Simulation summary

## ordered Ta0.5Nb0.5Bi (#25)
DFT (PBEsol) results
energy of formation: 0.37 eV/atom

## W3S8O (#65), under an applied pressure of 4 GPa
r2SCAN-L results
density of states within about 0.4 eV of the Fermi level: 0.500 states/eV per atom

## ZnSr3 (#123)
r2SCAN meta-GGA results
lattice constant a: 4.009 Å
lattice constant c: 10.43 Å
density: 3.251 g/cm³
mean distance to the nearest neighbour: 3.544 Å
mean distance from Sr to its 12 nearest neighbours: 4.005 Å

## WErO4 (#65)
HSE06 hybrid DFT results
net moment: 0.33 μB/atom

## Zn2Ga2Mg (#139)
DFT (PBEsol) results
density of states within about 0.2 eV of the Fermi level: 0.276 states/eV per atom

## ordered Sr1.5Ca0.5AuSb (#115)
r2SCAN meta-GGA results
remark: doubtful
mean electron mass: 0.17 m_e

## Cd3ZnS4 (R3m)
r2SCAN+D4 results
calculated band gap: 1.64 eV

## Zn2CuY3 (#164), at the lattice parameters of Y3AuZn2
DFT (PBEsol) results
density of states within about 0.2 eV of the Fermi level: 1.039 states/eV per atom
Drude plasma energy (mean over directions): 3.152 eV
Drude plasma energy (in the basal plane): 3.360 eV
Drude plasma energy (along c): 2.687 eV
resistivity times mean free path, ρλ (mean over directions): 17.56 10⁻¹⁶ Ω m²
resistivity times mean free path, ρλ (in the basal plane): 15.76 10⁻¹⁶ Ω m²

## Na8SeO3 (Pm-3m)
DFT (PBEsol) results
mean electronic relative permittivity: 3.666
long-wavelength refractive index (mean over directions): 1.915
birefringence (extraordinary less ordinary index): 0.000

## Sn2YCa (#123)
MACE-MPA-0 (machine-learned potential) results
lowest optical phonon at the zone centre (negative if imaginary): 53.16 cm⁻¹

## PtCa4 (#221), at the lattice parameters of Ca4Ni
DFT (PBEsol) results
density of states within about 0.2 eV of the Fermi level: 0.649 states/eV per atom

## Ba4SeTe3 (Pmmm)
HSE06 hybrid DFT results
calculated smallest direct gap: 2.372 eV

## GaCuW4 (#97)
HSE06 hybrid DFT results
remark: without LO-TO splitting
top optical phonon: 317 cm-1

## CsClF2 (C2/m)
DFT (PBEsol) results
energy of formation: -1.76 eV/atom

## CaCoMnGe2 (I-4m2), +0.5% biaxial strain in the (001) plane
DFT-LDA results
density of states within about 0.2 eV of the Fermi level: 0.699 states/eV per atom
spin polarisation near the Fermi level: -41.57 %
largest spin moment on one atom: 2.154 μB

## Cs2NbOCl5 (I4mm)
r2SCAN+D3(BJ) results
energy of formation: -2.19 eV/atom

## CrTiN2 (#12)
PBEsol+DMFT results
largest lasting moment of a d shell in the paramagnet: 1.989 μB
largest instantaneous moment of a d shell: 2.503 μB

## ordered Cs0.75K0.25I (#65)
r2SCAN meta-GGA results
mean electronic relative permittivity: 2.652
long-wavelength refractive index (mean over directions): 1.629

## beta-AuTi3
r2SCAN meta-GGA results
volume: 16.4 Å³/atom
observed: volume 16.54 Å³/atom (diffraction)

## Sc4In3GaO12 (P-1)
MACE-MPA-0 (machine-learned potential) results
lowest optical phonon at the zone centre (negative if imaginary): -123.7 cm⁻¹

## xenotime-type LuPO4, +1.5% [001] uniaxial strain
HSE06 hybrid DFT results
calculated smallest direct gap: 7.934 eV
observed: unstrained LuPO4 (I41/amd): band gap 8.27 eV (approximate)

## Al3NAs2 (#119), biaxially strained by +3% in the (001) plane
r2SCAN meta-GGA results
lowest optical phonon at the zone centre (negative if imaginary): 97.92 cm⁻¹
mean lattice thermal conductivity at 300 K: 16.13 W/(m K)
lattice thermal conductivity across the c axis at 300 K: 18.39 W/(m K)
mean lattice thermal conductivity at 300 K with a single isotope of each element: 16.13 W/(m K)

## LaRbKCsI6 (#146)
DFT (PBEsol) results
elastic constant C44: 2.96 GPa
highest zone-centre vibration of the computed cell: 134.4 cm⁻¹
energy of mixing from CsRb2LaI6 and CsK2LaI6 in the R3 structure: -1.222 meV/atom
Poisson's ratio (Hill average): 0.367
longitudinal speed of sound in a polycrystal: 1.691 km/s
transverse speed of sound in a polycrystal: 0.774 km/s

## MoTa2W3 (P4/mmm)
DFT (PBEsol) results
phonon-limited resistivity at 300 K: 4.1 μΩ cm